crystal, space group, system, theory, remark, result, experiment
LuY2LaO6, No. 156, "substitutional Sr impurity at the Y site (4-fold site), site fraction 1/6", DFT-PBE, -, lattice constant a 3.754 Å; lattice constant c 11.87 Å; mean distance from the doped site to its 4 nearest neighbours 2.454 Å; change in volume per atom 2.079 %, -
Sn2ZrGeO8, No. 82, -, DFT-PBE, -, mean electron effective mass 0.27 m_e, -
NbTaP2, No. 7, -, DFT (r2SCAN), -, volume 15.8 Å³/atom, -
RuCo2, P-3m1, "(0001) surface, 12.2 Å film", DFT-PBE, not the ground state, net magnetic moment 1.01 μB/atom, -
ZrHfSiO6, No. 1, -, DFT-PBE, doubtful: it includes the strain energy of another functional's geometry, energy of mixing from HfZr2O6 and HfSi2O6 in the C2 structure -4.283 meV/atom, -
ZnMg3Si4N8, No. 1, -, PET-OMat-S (machine-learned potential), -, formation energy -1.14 eV/atom, -
ZnNa6Ge2, No. 12, -, DFT (r2SCAN), -, density of states within about 0.2 eV of the Fermi level 0.043 states/eV per atom, -
Ca4SbAsSe, No. 156, -, DFT-PBE, doubtful: it includes the strain energy of another functional's geometry, energy of mixing from Ca4Sb2Se and Ca4As2Se in the P-6m2 structure 0.357 meV/atom, -
B2 FeCo, No. 221, -, AM05, doubtful, density of states within about 0.4 eV of the Fermi level 0.678 states/eV per atom; spin polarisation near the Fermi level -57.34 %, -
rutile HfO2, -, -, DFT (LDA), -, calculated smallest direct gap 3.704 eV, "HfO2 (monoclinic, P21/c): smallest direct gap = 5.61 eV (powder, 300 K, diffuse reflectance)"
MoNa2O4, No. 227, "substitutional vanadium impurity at the Mo site, site fraction 1/8", DFT (r2SCAN), -, substitution energy 1.52 eV, -
CuCo(11-20), No. 166, 6.2 Å thick layer, PBE+rVV10L, doubtful: it includes the strain energy of another functional's geometry, surface energy 2.28 J/m2, -
Pd3Pt2, No. 12, -, PET-OMat-S (machine-learned potential), -, volume 15.4 Å³/atom, -
Ru, -, "(111) slab, ca. 11 Å thick, outermost ruthenium exchanged for gold", DFT-PBE, -, calculated band gap 0.00 eV, -
rutile GeO2, No. 136, -, r2SCAN0, -, calculated widest gap near the Fermi level 4.930 eV; calculated gap between filled and empty levels 4.930 eV, "band gap = 4.68 eV (rutile, 10 K, optical absorption)"
Cs2ClI, No. 166, "neutral Cl self-interstitial, 28-site supercell", DFT-PBEsol, -, net spin moment of the cell 1 μB; largest spin moment on one atom 0.135 μB, -